First-principles data

Task: estimate the PBEsol result for TiGeSi (space group F222) (ε_[001] = +1.5%, uniaxial).
Answer: density of states within about 0.2 eV of the Fermi level 0.391 states/eV per atom

Task: estimate the PBEsol result for zinc germanium nitride (ZnGeN2) (space group R3m) (ε_[0001] = +2%, uniaxial).
Answer: calculated band gap 0.00 eV
In experiments on unstrained ZnGeN2 (Pna21), the band gap is 3.4 eV (direct).

Q: What does LDA give for Ag2TaNbO6 (space group R3) (remark: doubtful: it includes the strain energy of another functional's geometry)?
A: The energy of formation is -2.17 eV/atom.

Task: estimate the PET-OMat-S (machine-learned potential) result for TaVO5 (space group C2/m).
Answer: volume 16.9 Å³/atom
Measurements on TaVO5 (Pnma) find a volume of 16.19 Å³/atom (diffraction).

Task: estimate the LDA result for CaRuO2Se (space group P4/mmm) (at 15 gigapascals) (remark: doubtful).
Answer: net moment 0.00 μB/atom

Q: What does PBEsol give for ZnAl2SiN4 (space group Pm)?
A: The volume is 10.4 Å³/atom.

Q: What does PBEsol give for MgZn6O7 (space group R3m)?
A: The lattice constant a is 3.227 Å, the lattice constant c is 55.18 Å, the density is 5.292 g/cm³, the mean distance to the nearest neighbour is 1.972 Å, the shortest distance from Mg to its first shell of neighbours is 1.963 Å and the longest distance from Mg to its first shell of neighbours is 1.976 Å.

Task: estimate the PBE+D3(BJ) result for Sb2S3 (space group R-3m) (-1% biaxial strain in the (0001) plane).
Answer: calculated band gap 0.26 eV
When unstrained Sb2S3 (orthorhombic) is measured, the band gap is 1.7 eV (0 K, approximate).

Q: What does TPSS give for silica (SiO2) (space group P6222) (at 5 gigapascals)?
A: The volume is 13.5 Å³/atom.
Experimentally, SiO2 (P6222) at ambient pressure has a volume of 13.23 Å³/atom (diffraction).

Task: estimate the vdW-DF-cx result for lithium iridate (Li2IrO3) (space group C2/m).
Answer: largest spin moment on one atom 0.542 μB
In the lab, Li2IrO3 (Fddd) shows an ordered moment of 0.47 μB (for Ir, for a moment that rotates on an ellipse, at 5.6 K, by neutron diffraction, on a powder).

Q: What does BLYP give for CuV2O6 (space group C2/m)?
A: The volume is 13.4 Å³/atom.

Q: What does PBEsol give for BaMnWSiO6 (space group F-43m)?
A: The net moment is 0.38 μB/atom.

Q: What does HSE06@PBE give for Pb2LaNbO6 (space group C2/m)?
A: The calculated band gap is 3.02 eV.

Task: estimate the PET-OMat-S (machine-learned potential) result for MoSn3S8 (space group R-3m) (remark: without LO-TO splitting).
Answer: top optical phonon 299 cm-1

Task: estimate the PET-MAD-S 1.6 (machine-learned potential) result for Zr2CN (space group P4/mmm) (ε_[100] = +0.75%, uniaxial) (remark: without LO-TO splitting).
Answer: top optical phonon 479 cm-1

Q: What does PBEsol+SOC give for MgHgBi (space group F-43m)?
A: The energy of formation is -0.06 eV/atom.

Task: estimate the PBE+U result for Pb3STe2 (space group P-3m1).
Answer: volume 32.3 Å³/atom

Q: What does HSE06@PBE give for a sheet of GeBiSbTe4 (remark: doubtful)?
A: The electron affinity is 4.75 eV.

Task: estimate the rev-vdW-DF2 result for YSc2AlN4 (space group P1) (P1 ordered phase, 58% dissimilar pairs).
Answer: hole mass (harmonic mean over directions) 0.598 m_e

Q: What does PET-MAD-S 1.6 (machine-learned potential) give for TiCoSi (space group Pnma)?
A: The volume is 12.8 Å³/atom.

Q: What does optB88-vdW give for Mg4STe3 (space group P-4m2) (+1.5% biaxial strain in (001), no Poisson relaxation) (remark: without LO-TO splitting)?
A: The top optical phonon is 309 cm-1.

Q: What does PBEsol give for ZrTiN2 (space group P-6m2) (-1.5% equibiaxial strain in (0001))?
A: The lattice constant a is 3.002 Å, the lattice constant c is 5.295 Å, the density is 6.713 g/cm³, the mean distance to the nearest neighbour is 2.159 Å, the shortest distance from Ti to its first shell of neighbours is 2.137 Å and the longest distance from Ti to its first shell of neighbours is 2.137 Å.

Q: What does GW (G₀W₀@PBEsol) give for ScGaN2 (space group P-4m2) (ε_[100] = +4.5%, uniaxial)?
A: The calculated smallest direct gap is 3.471 eV.

Task: estimate the HSEsol result for CdMnTe2 (space group Cm) (strained +2.25% in shear between [100] and [010]).
Answer: largest spin moment on one atom 4.422 μB